TiWS3Se (space group P3m1) by r2SCAN+rVV10 => calculated band gap 0.00 eV
body-centered cubic Au by WC => electronic DOS in a window of about ±0.2 eV centered on the Fermi energy 0.286 states/eV per atom, mean carrier speed at the Fermi energy 13.95 10⁵ m/s
TiCo (space group P4/nmm) by PBEsol => total magnetic moment per atom 0.51 μ_B/atom
SbFeCTe (space group Pmn21), on the lattice of RuFeCTe by HSE06 => calculated band gap 0.00 eV
Cd3TeS2 (space group Cmc21), +2.4% [100] uniaxial strain by WC => calculated band gap 0.75 eV
GaInSSe, free-standing 2D crystal, biaxial in-plane strain ε = +0.5% by PBEsol => hole conductivity effective mass (directional harmonic mean) 0.279 m_0, E_strained − E_unstrained 0.286 meV per atom, mean in-plane stress (σxx + σyy)/2 (negative in compression) 0.410 N/m
Cr2O3 (space group R-3c), -0.75% uniaxial strain along [0001] by PBEsol => calculated minimum direct band gap 1.471 eV [measured: Cr2O3 (corundum, R-3c): smallest direct gap 3.2 eV (film, 300 K, UV-Vis-IR absorption)]
hcp Zr by PBEsol => electronic DOS in a window of about ±0.2 eV centered on the Fermi energy 1.020 states/eV per atom, VRH shear modulus G 31.69 GPa, Hill-averaged Young's modulus 85.88 GPa, elastic constant C11 144.8 GPa, elastic constant C12 70.86 GPa, elastic constant C13 71.92 GPa [measured: shear modulus 34.5 GPa (hcp), Young's modulus 96 GPa (hcp), C11 143.5 GPa (single crystal, 300 K), C12 72.8 GPa (hcp, single crystal, 298 K), C13 65.4 GPa (hexagonal, single crystal, 298 K)]
InAlN2 (space group P4/mmm) by PBE (remark: without LO-TO splitting) => highest-frequency Γ mode without LO–TO splitting 613 cm⁻¹
NiCo7Fe8 (space group P4/mmm), -1% isotropic strain within the (001) plane by PBE (remark: doubtful) => electronic DOS in a window of about ±0.4 eV centered on the Fermi energy 0.828 states/eV per atom, spin polarization near the Fermi level -64.85 %
Mo2WAl (space group P2/m) by r2SCAN => volume per atom 15.5 Å³/atom
B2 RhAl (space group Pm-3m) by PBEsol => orientationally averaged ρλ figure of merit 16.86 10⁻¹⁶ Ω m², Poisson's ratio (Hill) 0.301, isotropic aggregate VP 6.437 km s⁻¹, transverse sound velocity vt of the polycrystalline aggregate 3.436 km s⁻¹, elastic Debye temperature θD 482.9 K